Simulation summary

Task: estimate the r²SCAN+D3(BJ) result for a sheet of V$_{3}$S$_{2}$ [I4/mmm, tetragonal] (2 layers thick).
Answer: work function 4.36 eV

Q: What does rev-vdW-DF2 give for Mo substituting for Hf (next to 1 Hf, 12 Mn and 3 Nb) in Hf3NbMn8 [P3m1] (1 in 9)?
A: The mean density of states in a window of roughly ±0.4 eV centred on E$_{F}$ is 1.389 states/eV per atom, the spin polarization near E$_{F}$ is 1.79 % and the maximum site-projected spin moment is 0.394 μB.

Task: estimate the DFT (PBEsol) result for the (0001) surface of Sc4Ir2Si [R-3m] (14.6 Å film).
Answer: surface energy per unit area 1.14 J/m^2

Q: What does DFT (PBEsol) give for the Au$_{8}$Ga$_{2}$Sb (110) surface [C2/m, monoclinic] (11.2 Å thick film)?
A: The theoretical band gap is 0.00 eV.

Q: What does DFT-LDA give for Nb$_{2}$CoRh [C2/m, monoclinic]?
A: The mean density of states in a window of roughly ±0.4 eV centred on E$_{F}$ is 1.074 states/eV per atom.

Task: estimate the r2SCAN meta-GGA result for the WMo$_{2}$Ge$_{6}$ (100) surface [Fmmm, orthorhombic] (4.7 Å thick film).
Answer: mean nearest-neighbour distance 2.632 angstrom, slab thickness d between the centres of the outermost atoms 3.193 angstrom and shortest interatomic distance d$_{min}$ 2.618 angstrom

Task: estimate the DFT-LDA result for the Sc$_{4}$Rh$_{2}$Ga (0001) surface [R$\bar{3}$m, rhombohedral] (7.3 Å thick film) (remark: doubtful: it includes the strain energy of another functional's geometry).
Answer: surface energy per unit area 1.22 J/m^2

Q: What does DFT (PBEsol) give for Sn$_{Mg}$ in α-Mg$_{3}$N$_{2}$ (sublattice concentration 1/24)?
A: The substitutional energy is 3.13 eV.

Task: estimate the r2SCAN meta-GGA result for Mg$_{2}$ZnCd$_{3}$Se$_{4}$Te$_{2}$ [Cm, monoclinic].
Answer: enthalpy of formation -0.92 eV/atom

Task: estimate the DFT (PBEsol) result for the Ru$_{2}$CoAl$_{2}$ (001) surface [I4/mmm, tetragonal] (14.0 Å thick film).
Answer: mean density of states in a window of roughly ±0.2 eV centred on E$_{F}$ 0.838 states/eV per atom, spin polarization near E$_{F}$ -27.95 % and maximum site-projected spin moment 1.898 μB

Q: What does DFT (PBEsol) give for SrMg$_{2}$Au [Cmcm, orthorhombic]?
A: The bulk elastic modulus is 39 GPa.

Q: What does AM05 give for ScPd$_{5}$Ge$_{2}$ [Immm, orthorhombic]?
A: The mean density of states in a window of roughly ±0.4 eV centred on E$_{F}$ is 0.456 states/eV per atom.

Q: What does HSE06 hybrid DFT give for N substituting for O (site 1 of 4) in MgZn3O4 [Pmc21] (12.5% N) (remark: doubtful)?
A: The theoretical maximum gap around the Fermi energy is 0.338 eV.
Experimentally, MgZn3O4 (alloy, P63mc) has a band gap of 3.83 eV (film, optical absorption).

Task: estimate the HSEsol result for a sheet of Sc$_{2}$BiSbTe$_{6}$ [Pm, monoclinic] (1-layer-thick film).
Answer: theoretical band gap 1.54 eV

Task: estimate the rev-vdW-DF2 result for Sb substituting for N (next to 2 Ge and 1 Hf) in HfGeN2O [Cm] (1 in 14) (remark: doubtful: it includes the strain energy of another functional's geometry).
Answer: substitutional energy 1.41 eV

Q: What does DSH+SOC give for Pb$_{Ge}$ (site 2 of 2) in Ag$_{4}$CdGe$_{2}$S$_{7}$ [Cc, monoclinic] (sublattice concentration 1/4)?
A: The theoretical E$_{gap}$ (HOMO-LUMO) is 1.622 eV.

Task: estimate the vdW-DF result for the wolframite-type NiWO$_{4}$ (010) surface (5.6 Å thick film) (remark: not the ground state).
Answer: ionization potential 7.51 eV

Q: What does HSE06 hybrid DFT give for the Cd$_{2}$SnSiP$_{4}$ (100) surface [I$\bar{4}$, tetragonal] (11.5 Å thick film)?
A: The electron affinity χ is 3.87 eV.

Q: What does r²SCANh give for Ti$_{Fe}$ in MgFe$_{2}$O$_{4}$ [P2/m, monoclinic] (sublattice concentration 1/8)?
A: The theoretical maximum gap around the Fermi energy is 1.406 eV, the theoretical E$_{gap}$ (HOMO-LUMO) is 1.008 eV, the net spin magnetisation per cell is 4 μB and the maximum site-projected spin moment is 3.843 μB.

Task: estimate the optB88-vdW result for the (001) surface of Y3Zn2Si4 [C2/m] (15.7 Å film).
Answer: work function 4.57 eV

Q: What does SevenNet-0 (machine-learned potential) give for MnRh$_{3}$Ga$_{2}$ [P$\bar{3}$m1, trigonal] (remark: without LO-TO splitting)?
A: The maximum zone-center phonon frequency (no LO-TO splitting) is 211 cm^-1.

Q: What does HSE06 hybrid DFT give for a (110) film of TiNb (~10 Å thick, outermost Nb replaced by Al)?
A: The work function is 4.14 eV.

Q: What does HSE06 hybrid DFT give for the Zr$_{2}$InAl (100) surface [I$\bar{4}$m2, tetragonal] (10.4 Å thick film)?
A: The mean density of states in a window of roughly ±0.2 eV centred on E$_{F}$ is 0.595 states/eV per atom.

Q: What does PET-OMat-S (machine-learned potential) give for As substituting for P in Ta4CoP [I422] (1 in 4)?
A: The substitutional energy is 1.25 eV.